PET-OMat-S (machine-learned potential) predicts that SrIn2Si2 (P4mm) has a volume of 30.5 Å³/atom. PET-OMat-S (machine-learned potential) predicts that Pb2HfTiO6 (P4mm) (at 10 gigapascals) has a volume of 12.8 Å³/atom. GFN1-xTB (tight binding) gives anatase TiO2 (I41/amd) (+0.5% uniaxial strain along [110]) a volume of 10.2 Å³/atom. Measurements on unstrained TiO2 (I41/amd) find a volume of 11.36 Å³/atom (diffraction). LDA gives Mg2AuAg (Fm-3m) (+1.5% biaxial strain in the (111) plane) a volume of 17.0 Å³/atom. GFN1-xTB (tight binding) predicts that In2Ga3AlN6 (Cm) (biaxially strained by -0.75% in the (100) plane) has a volume of 14.0 Å³/atom. PBE gives BaSrFeBiSe6 (F-43m) (at 0.5 gigapascals) a volume of 28.3 Å³/atom. PBEsol gives Sn2HfGeAs4 (Cm) a volume of 28.0 Å³/atom. PBE gives Lu5Fe15C4 (P4/mmm) a volume of 12.2 Å³/atom.